{"compound": "Ag₃O₄", "space_group": "P2₁/c", "system": "wavelength: 555, thickness: 200", "method": "DFT-r2SCAN", "b*": -8, "C* value in CIELAB colour space": 8, "α_sol (flat surface) [%]": 63, "visible light transmittance of a film 200 nm thick [%]": 0.0, "width of the hyperbolic energy window [eV]": 0.00, "absolute reflectance anisotropy between polarizations at 555 nm [points]": 12}
{"compound": "Y₂P₄O₁₃", "space_group": "C222₁", "method": "DFT-r2SCAN", "mass density [g/cm³]": 3.23, "E_compound − E_competing phases [meV/atom]": 7, "E_coh [eV/atom]": 6.00}
{"compound": "Zn₅Se₄I₂", "space_group": "P4̄m2", "method": "optB86b-vdW", "magnetic moment [μ_B/atom]": 0.00}
{"compound": "AgSbS₂", "space_group": "R3̄m", "method": "DFT-HSE06", "calculated minimum direct energy gap [eV]": 1.38, "experimental value": "AgSbS2 (miargyrite, monoclinic, Cc): band gap 1.72 eV (powder, diffuse reflectance spectroscopy)"}